Simulation summary

mBJ predicts that a neutral I-site vacancy in sodium iodide (NaI) (space group Fm-3m) (32-atom cell) has a total spin magnetic moment of the cell of 1 μB and a largest on-site spin moment of 0.005 μB.

vdW-DF-cx gives a sheet of Bi2Sb2SeTe5 (space group Pm) (2 layers) (remark: doubtful) an E_vac − E_VBM of 5.2 eV.

PW91 gives Na4Zn4SiCSe2 (space group I4mm) a calculated Eg of 0.9 eV.

PET-OMat-S (machine-learned potential) gives the (010) surface of Fe2Co (space group Fmmm) (4.0 Å film) a surface energy of 2.4 J/m2.

PBE gives the (110) surface of HfPtS2Se2 (space group Imm2) (15.8 Å film) a calculated Eg of 0.3 eV.

LDA gives the (101) surface of CuAl2-type AgIn2 (11.1 Å film) (remark: doubtful) an average DOS within approximately ±0.2 eV of the Fermi level of 0.388 states/eV per atom.

PBE+D3(BJ) gives a sheet of 4H-SnS2 (space group P63mc) (2 layers) an average nearest-neighbor distance ⟨dNN⟩ of 2.584 Å, a vertical distance between the top and bottom atoms of 8.818 Å and an average spacing between adjacent layers of 5.853 Å.

PBE gives the (110) surface of MgCdSe2 (space group I-42d) (4.2 Å film) a conduction band minimum below the vacuum level of 3.4 eV.

PBEsol predicts that the (110) surface of gamma-copper monoiodide (6.3 Å film) has a conduction band minimum below the vacuum level of 4.0 eV. As measured, CuI (F-43m) has an electron affinity of 3 eV.

PBE+D3(BJ) gives Nb on the Hf site (next to 4 Se and 2 Te) in Hf2TeSe3 (space group P-3m1) (25% Nb) an average DOS within approximately ±0.4 eV of the Fermi level of 0.333 states/eV per atom.

rigid-ion Morse (force field) predicts that the (100) surface of zirconium(IV) oxide (ZrO2) (space group P42/nmc) (9.1 Å film) (remark: doubtful) has a surface energy of 2.5 J/m2. In experiments on ZrO2 (tetragonal, P42/nmc), the mean surface energy is 0.9 J/m² (nanostructure, surface enthalpy, nanocrystalline samples, area from XRD crystallite size, oxide melt solution calorimetry).

HSE06 predicts that a sheet of chromic bromide (CrBr3) has a largest on-site spin moment of 2.915 μB.

PET-MAD-S 1.6 (machine-learned potential) gives TeSe5 (space group C2) a mean atomic volume of 31 Å³/atom.

PBE+D3(BJ) gives a sheet of VNbSe4 (space group P2/m) (1 layer) a magnetic moment of 0.2 Bohr magnetons per atom.

PBEsol gives the (001) surface of θ-Al2O3 (space group C2/m) (10.9 Å film) a surface energy of 1.7 J/m2. Experimentally, Al2O3 (phase not stated) has a mean surface energy of 0.905 J/m² (face).

PBEsol gives the (11-20) surface of Ga2Al3As5 (space group Cm) (4.0 Å film) a surface energy of 0.6 J/m2.

PBEsol predicts that the (100) surface of WMoN2 (space group Pnnm) (7.4 Å film) has an average DOS within approximately ±0.2 eV of the Fermi level of 0.424 states/eV per atom.

r2SCAN predicts that the (010) surface of Ag4GeCS6 (space group Cm) (17.7 Å film) has a calculated Eg of 1.0 eV.

PBE gives RbKBa3Sr3 (space group Pm) (remark: doubtful: it includes the strain energy of another functional's geometry) a ΔHf of 0.1 eV atom⁻¹.

PBEsol gives the (100) surface of Li2Sn5 (space group P4/mbm) (15.3 Å film) an average DOS within approximately ±0.2 eV of the Fermi level of 0.419 states/eV per atom.

PBE gives a (111) film of Zr3Cd (about 8 Å thick) a WF of 4.0 eV.

LDA predicts that Cs2TiBrICl4 (space group I4mm) (remark: doubtful) has an effective mass of electrons of 1.76 m₀.

rev-vdW-DF2 predicts that TaNO (space group C2/m) has a calculated Eg of 2.3 eV. In experiments on TaNO (C2/m), the band gap is 2.03 eV (powder, optical).

PBEsol predicts that the (10-11) surface of trigonal tellurium (space group P3121) (8.4 Å film) (remark: doubtful) has an average nearest-neighbor distance ⟨dNN⟩ of 2.755 Å and a minimum distance between any two atoms of 2.653 Å.

PET-OMat-S (machine-learned potential) gives the (010) surface of MoAg (space group P21/m) (6.1 Å film) a surface energy of 1.8 J/m2.

PBE gives the (0001) surface of CrSi2-type tantalum digermanide (9.1 Å film) a WF of 4.4 eV.

PBE gives the (010) surface of TaNbO5 (space group P21/m) (5.8 Å film) a calculated Eg of 2.4 eV.

PBE0@PBE gives the (010) surface of SiGe2N4 (space group P21/m) (6.0 Å film) a calculated Eg of 3.3 eV.

PBEsol gives Ga on the Al site in TiTaAlC (space group P-3m1) (1 in 8) (remark: doubtful: it includes the strain energy of another functional's geometry) a substitution energy of -0.1 eV.

HSE06@PBE gives a sheet of Bi3SbTe6 (space group Cm) (1 layer) a calculated lowest direct band-gap energy E_dir of 1.590 eV.

PBE gives Ti on the Sc site (site 1 of 3) in Sc5In2N7 (space group R-3m) (6.67% Ti) a lattice parameter a of 3.228 Å, a lattice parameter c of 54.93 Å, a mean dopant–neighbour distance over the 6 closest atoms of 2.176 Å and a per-atom volume change ΔV/V0 of -0.859 %.

LDA predicts that Ti2PtNiGe2 (space group R3m) has a hole effective mass mh* harmonically averaged over directions of 1.040 m₀.